DFT results

- MgLiCuSnS4 [I-4], +1% biaxial strain in the (001) plane: DFT-PBEsol calculated band gap 0.94 eV
- Cd$_5$ZnS$_6$ [P3m1]: B3LYP+SOC calculated minimum vertical band gap 2.424 eV
- RuAl$_2$ [I4/mmm]: PBEsol+DMFT maximum long-time d-shell magnetic moment in the paramagnetic phase 0.000 μB, largest instantaneous d-shell magnetic moment 1.383 μB, mass enhancement factor 1.099
- CdGa$_2$O$_4$ [Fd-3m], at the lattice parameters of CdIn$_2$O$_4$: DFT-r2SCAN (remark: without LO-TO splitting) top zone-centre optical mode 555 cm^-1
- Co$_7$Al [Fm-3m], uniaxially strained by -0.75% along [001]: DFT-r2SCAN lowest zone-center optical phonon frequency (negative if imaginary) 133.2 cm^-1
- Ta$_4$N$_3$ [I4/mmm], uniaxially strained by +0.8% along [001]: DFT-PBEsol lowest zone-center optical phonon frequency (negative if imaginary) 55.82 cm^-1
- KCuI2 [I-42d]: DFT-HSE06 mass density 3.964 g/cc, mean NN distance 2.871 angstrom, a-axis length 7.915 angstrom, c-axis length 9.532 angstrom, mean distance d$_{avg}$ of the 2 nearest atoms from the I site 2.657 angstrom
- Zr$_2$Sn$_2$PtS$_{10}$ [P-3m1]: DFT-PBEsol calculated minimum vertical band gap 1.170 eV
- EuGe2-type BaSi$_2$, uniaxially strained by -1.6% along [11-20]: DFT-r2SCAN bulk resistivity at room temperature 31.9 μΩ-cm
- 2H-MoTe$_2$ [P6$_3$/mmc], +2.25% axial strain along [1-100] at fixed cross-section: TASK calculated band gap 0.95 eV; vs observed: unstrained MoTe2 (P63/mmc): band gap = 1.0 eV (single crystal, resistivity versus temperature)
- TaRhNiCu [I-4m2]: WC V/N 13.2 Å³/atom
- defect stannite ZnGa$_2$Se$_4$ [I-42m]: DFT-r2SCAN lowest zone-center optical phonon frequency (negative if imaginary) 81.87 cm^-1, average lattice thermal conductivity at 300 K 9.261 W/m·K, in-plane (⊥ c) lattice thermal conductivity at 300 K 9.845 W/m·K, c-axis component of the lattice thermal conductivity tensor at 300 K 8.094 W/m·K, isotropic average of the lattice thermal conductivity tensor at 300 K in the absence of isotopic disorder 9.578 W/m·K
- Sn$_3$Si$_4$C$_3$ [R3m]: DFT (LDA) density of states N(E) averaged over approximately E$_F$ ± 0.2 eV 0.200 states/eV per atom
- VNi [P2$_1$/m], uniaxially strained by -0.8% along [010]: DFT-HSE06 V/N 11.5 Å³/atom
- In$_2$GaTeSe$_2$ [P3m1], +1.6% axial strain along [11-20] at fixed cross-section: rVV10 lowest zone-center optical phonon frequency (negative if imaginary) 13.77 cm^-1
- PtSeTe [P3m1]: rVV10 V/N 23.9 Å³/atom
- BaHfRuAs$_2$ [I-4m2]: DFT-HSE06 calculated band gap 0.00 eV
- ZrPd$_2$Ga [Fm-3m]: WC density of states N(E) averaged over approximately E$_F$ ± 0.2 eV 0.675 states/eV per atom, avg. Fermi velocity v$_F$ 3.865 10⁵ m/s
- SnCSi [P3m1]: optB88-vdW density of states N(E) averaged over approximately E$_F$ ± 0.2 eV 0.369 states/eV per atom
- Pt$_2$B [Pnnm]: SCAN+rVV10 calculated band gap 0.00 eV
- Sc$_2$S$_2$Te [Immm], biaxial ε$_∥$ = +4.5%, (100) plane: DFT-PBEsol (remark: doubtful) low-frequency dielectric constant 25.1
- LiGeP [P3m1]: DFT-r2SCAN ΔE$_f$ -0.35 eV atom⁻¹
- Zr$_4$CoPd [P4/mmm]: TM magnetic moment 0.15 μB per atom
- MgZnHg$_2$S$_4$ [Cm]: SevenNet-l3i5 (machine-learned potential) ΔE$_f$ -0.60 eV atom⁻¹
- gold chromium sulfide AuCrS₂ [No. 166], (101̄0) plane strained biaxially by +1%: DFT-HSE06 V/N 19.6 Å³/atom; vs observed: unstrained AuCrS2 (R3m): volume = 18.78 Å³/atom (diffraction)
- InGaTe [P3m1], -2% uniaxial strain along [0001]: DFT (LDA) density of states N(E) averaged over approximately E$_F$ ± 0.2 eV 0.306 states/eV per atom, avg. Fermi velocity v$_F$ 7.472 10⁵ m/s, energy relative to the unstrained structure 0.765 meV atom⁻¹, uniaxial stress σ (positive in tension) -0.541 GPa
- HfTa3CN3 [Amm2]: DFT-PBEsol density of states N(E) averaged over approximately E$_F$ ± 0.2 eV 0.311 states/eV per atom, polycrystalline shear modulus in the Voigt-Reuss-Hill approximation 171.2 GPa, Young's modulus (Voigt–Reuss–Hill average) 436.0 GPa, polycrystalline Poisson's ratio ν (Hill average) 0.274, longitudinal wave velocity of the polycrystalline aggregate 6.087 km s⁻¹, isotropic aggregate V$_S$ 3.397 km s⁻¹
- Y2Lu2O [P4/mmm]: MACE-MPA-0 (machine-learned potential) V/N 23.8 Å³/atom
- Ti$_6$GeSi$_2$ [P-62m]: DFT-PBEsol density of states N(E) averaged over approximately E$_F$ ± 0.2 eV 0.611 states/eV per atom
- In$_3$NAsSb [P3m1], uniaxially strained by -0.5% along [1-100]: optB86b-vdW density of states N(E) averaged over approximately E$_F$ ± 0.2 eV 0.180 states/eV per atom
- CoPdNi$_4$ [Cmmm]: r²SCAN+rVV10 density of states N(E) averaged over approximately E$_F$ ± 0.2 eV 1.053 states/eV per atom, degree of spin polarisation around E$_F$ -71.36 %, maximum site-projected spin moment 2.107 μB
- CdCoNiPb [F-43m]: DFT-HSE06 magnetic moment 0.47 μB per atom